Simulation summary

Au5Mg4Sn4 (P-43m); PBE; crystallographic density D_x 8.93 g/cm^3; formation energy ΔE_cp relative to the most competing phases 45 meV per atom; E_coh per atom 3.00 eV atom⁻¹; N(E_F) 0.37 per eV per atom
CrNNb (P4/nmm); LDA; heat of formation -1.03 eV atom⁻¹
CrLuSe3 (Pnma); r²SCAN+rVV10; maximum on-site magnetic moment 2.87 μB; saturation magnetization 0.00 T; energy of the lowest non-ferromagnetic order relative to the ferromagnetic state -2 meV per magnetic atom
barium ditelluride (I4/mcm); r²SCAN with spin-orbit coupling; VBM spin splitting (r2SCAN) 0.000 meV; r2SCAN Rashba coefficient α_R at the valence band maximum 0.00 eV Å; CBM spin splitting (r2SCAN) 0.000 meV; r²SCAN conduction-band-edge Rashba constant 0.00 eV Å; valley splitting Δ_v of the valence band edge at the r²SCAN level 0.000 meV
Bi3Cl2NaO4 (Amm2); r²SCANh; computed minimum direct band gap 3.86 eV; crystallographic density D_x 7.09 g/cm^3; formation energy ΔE_cp relative to the most competing phases -25 meV per atom; vs lab value: Bi3Cl2NaO4 (alloy, I4/mmm): band gap = 3.04 eV (UV-vis diffuse reflectance)
GdNi3Sn2 (P6/mmm); PBE; maximum on-site magnetic moment 6.99 μB; saturation magnetization 0.79 T; magnitude of the spin polarization at the Fermi level 4 %; energy of the lowest non-ferromagnetic order relative to the ferromagnetic state 1 meV per magnetic atom
thallium manganese chloride (Pnma); r²SCAN+U+rVV10; atomic volume 24.7 Å³/atom
Cl3NbRb (P-6m2); r²SCAN+rVV10; magnetic moment 0.00 μ_B/atom
BeCaH4 (Cmcm); PBE0; magnetic moment 0.00 μ_B/atom
Ti3Ta2Os5 (P4/mmm); PBE; crystallographic density D_x 15.76 g/cm^3; formation energy ΔE_cp relative to the most competing phases -2 meV per atom; E_coh per atom 7.95 eV atom⁻¹; N(E_F) 0.58 per eV per atom
lithium hexafluoroaluminate (R3); PBE0; atomic volume 9.4 Å³/atom
ClFPd (P21/c); r2SCAN; magnetic moment 0.00 μ_B/atom
Bi2Mn2Se5 (R-3m); HSE06; computed energy band gap 0.89 eV
titanium orthosilicate (I41md); HSE06; computed minimum direct band gap 3.43 eV; crystallographic density D_x 4.30 g/cm^3; formation energy ΔE_cp relative to the most competing phases 189 meV per atom
cesium hexafluorohafnate (P-3m1); r2SCAN; clamped-ion permittivity ε_∞ computed with the r2SCAN functional 2.23
Hf5Mg2O12 (P-1); PBE; atomic volume 11.8 Å³/atom
Al2LaPd2 (I4/mmm); r2SCAN; crystallographic density D_x 6.79 g/cm^3; formation energy ΔE_cp relative to the most competing phases 21 meV per atom; E_coh per atom 4.73 eV atom⁻¹; N(E_F) 0.70 per eV per atom
BNb2P (P63/mmc); r2SCAN; magnetic moment 0.00 μ_B/atom
AgAsSe (Pnma); r²SCAN+rVV10; atomic volume 25.1 Å³/atom
Ca4AgPSe2 (Cmmm); r2SCAN; magnetic moment 0.00 μ_B/atom
Sr3TcN3 (P63/m); PBEsol; crystallographic density D_x 4.91 g/cm^3; N(E_F) 0.65 per eV per atom
C5HfTa3V (Cm); r2SCAN; crystallographic density D_x 12.50 g/cm^3; formation energy ΔE_cp relative to the most competing phases 49 meV per atom; E_coh per atom 8.02 eV atom⁻¹; N(E_F) 0.36 per eV per atom
O6OsSr2V (C2/m); r²SCAN+U; atomic volume 12.0 Å³/atom
MnSe4Zn3 (P-43m); r²SCAN+rVV10; heat of formation -0.83 eV atom⁻¹